Simulation summary

MgGeO₂ (P4/nmm, no. 129) | rev-vdW-DF2 | cell volume per atom 13.5 Å³ per atom
HfZr2TiO8 (Pm), +3.6% uniaxial strain along [100] | PBE+U | calculated smallest valence-to-conduction band gap at the same k-point 3.768 eV
Nd₂Hf₂O₇ (neodymium hafnium oxide) (Fd-3m, no. 227) | r2SCAN+D3(BJ) | magnetic moment per atom 0.55 μ_B/atom
hcp Y (P63/mmc) | WC | density of states within about 0.2 eV of the Fermi energy 1.993 states/eV per atom | avg. Fermi velocity vF 2.559 10⁵ m/s
Pb₇S₂Se₅ (C2/m, no. 12) | GGA-PBEsol | cell volume per atom 27.5 Å³ per atom
MoSSe, 2D slab, -1.5% equibiaxial in-plane strain | HSE06@PBE | CBM depth below vacuum 3.55 eV
LiFeH4 (Cmmm) | GGA-PBEsol | density of states within about 0.2 eV of the Fermi energy 0.435 states/eV per atom | spin polarisation near the Fermi level -86.14 % | largest local magnetic moment (spin contribution) 1.680 μB
SrCu₃Cr₄O₁₂ (Im-3, no. 204) | r²SCAN | largest local magnetic moment (spin contribution) 2.600 μB
TiIn (Pm-3m, no. 221) | AM05 | avg. Fermi velocity vF 2.286 10⁵ m/s
InTe (indium(II) telluride) (R3m, no. 160), -1.2% (0001) biaxial strain | PBE+D3(BJ) | lattice strain perpendicular to the (0001) planes 0.920 %
SnSiO4 (F-43m) | RPBE (remark: doubtful) | harmonic mean of the directional hole effective masses 2.592 m₀
LaYNb₂O₈ (C2, no. 5), sheared by +3.38% between the [001] and [010] axes | optB88-vdW (remark: doubtful) | electron band mass 1.41 m₀
Fe (I4/mmm) | CHGNet 0.3.0 (machine-learned potential) | cell volume per atom 10.7 Å³ per atom; vs measured: Fe (Im-3m): volume = 11.76 Å³/atom (298 K, diffraction)
Fe3CoPt2 (P3m1) | MS2 | density of states within about 0.2 eV of the Fermi energy 0.869 states/eV per atom | spin polarisation near the Fermi level -59.10 % | largest local magnetic moment (spin contribution) 2.914 μB
Ti₆CN₅ (C2/m, no. 12), -3% (001) biaxial strain | GGA-PBE | length of lattice vector a 9.246 Å | b-axis lattice constant 4.128 Å | c 6.127 Å | crystal density 5.514 g/cm³ | mean nearest-neighbour (NN) spacing 2.064 Å | minimum distance from N to its nearest neighbors 2.064 Å
Pb3Ga8 (Immm) | r²SCAN | enthalpy of formation 0.06 eV atom⁻¹